Task: estimate the PBEsol result for Au3In (Cmmm).
Answer: E_form 0.0 eV atom⁻¹

Q: What does HSE06@PBE give for cubic perovskite CaHfO3 (Pm-3m)?
A: The calculated energy band gap is 5.4 eV.

Q: What does PBEsol give for InAlO3 (R3c)?
A: The harmonic mean of the directional hole effective masses is 2.679 mₑ.

Q: What does r2SCAN give for tetragonal N3W2Zr (I4/mmm)?
A: The density of states within about 0.2 eV of the Fermi energy is 0.469 states/eV per atom.

Task: estimate the PBE result for tetragonal CdS2Te2Zn3 (P-4m2) ((001) plane strained biaxially by +1.6%).
Answer: cell volume per atom 26 Å^3/atom

Task: estimate the PBE+rVV10L result for hexagonal NaNbSSe (P-6m2) (-0.75% [0001] uniaxial strain).
Answer: harmonic mean of the directional hole effective masses 0.663 mₑ

Task: estimate the GFN1-xTB (tight binding) result for WMoS4 (Pmma) (at 3 GPa).
Answer: harmonic mean of the directional hole effective masses 0.731 mₑ

Q: What does PBEsol give for orthorhombic AlGaMgO4 (Imma) ((001) plane strained biaxially by -1.5%)?
A: The unit-cell parameter a is 5.694 angstrom, the unit-cell parameter b is 5.770 angstrom, the length of lattice vector c is 8.400 angstrom, the mass density is 4.453 g/cm3, the average nearest-neighbour interatomic distance is 1.936 angstrom and the minimum distance from Al to its nearest neighbors is 1.921 angstrom.

Task: estimate the SevenNet-l3i5 (machine-learned potential) result for orthorhombic HfO8TaTi2 (Cmmm).
Answer: Voigt–Reuss–Hill shear modulus 87.99 GPa and Young's modulus (Voigt–Reuss–Hill average) 230.6 GPa

Q: What does PBEsol give for monoclinic GeN8Si5 (Cc) (uniaxial strain ∥ [100]: -2.4%, transverse dimensions constant)?
A: The conduction-band effective mass is 0.53 mₑ.

Q: What does PBEsol give for monoclinic Cd3Se4Zn (Pm)?
A: The compression modulus is 54 GPa.

Task: estimate the HSE06@PBE result for W2Se3Te (P-3m1).
Answer: calculated energy band gap 1.1 eV

Task: estimate the SevenNet-l3i5 (machine-learned potential) result for trigonal C2SiTa (P3m1) ((10-10) plane strained biaxially by +0.5%).
Answer: E_strained − E_unstrained 0.626 meV/atom and mean biaxial stress (tension positive) 1.613 GPa

Task: estimate the LDA result for orthorhombic B3GaN2Sb2 (Pmm2) (remark: doubtful: it includes the strain energy of another functional's geometry).
Answer: E_form 0.3 eV atom⁻¹

Task: estimate the r2SCAN result for cubic CaMoO6Sr2 (Fm-3m).
Answer: cell volume per atom 14 Å^3/atom
Experiment gives CaMoO6Sr2 (P21/c) a volume of 13.79 Å³/atom (diffraction).

Q: What does PBE+U give for monoclinic Co3MgO12V4 (C2/m)?
A: The E_form is -2.1 eV atom⁻¹.